First-principles data

Crystal & Space group & System & expt. & Functional & Calculated smallest direct gap [eV] \\
\hline
ordered Hg$_{0.2}$Zn$_{0.8}$S & #160 & - & - & PBE0 & 2.517 \\
m-ZrO$_2$ & - & - & smallest direct gap 5.3 eV (monoclinic, electron energy loss spectroscopy) & HSE06@PBE & 5.601 \\
Sn$_4$GeSiO$_8$ & #156 & - & - & PBE & 1.507 \\
LiBa$_2$LaTi$_4$O$_{12}$ & #139 & - & - & PBEsol & 1.938 \\
barium titanium oxide Ba$_2$TiO$_4$ & #139 & - & - & HSE06 & 3.425 \\
α-GeSe & Pnma & - & smallest direct gap 1.21 eV (orthorhombic layered, 300 K, photoreflectance) & GW (G0W0@PBE) & 1.201 \\
Bi$_2$Sb$_2$Se$_3$Te$_3$ & #8 & under biaxial strain of +3% in the (001) plane & - & HSE06@PBE & 0.215 \\
scandium gallium nitride Sc$_2$GaN$_3$ & #139 & - & - & r2SCAN & 0.872 \\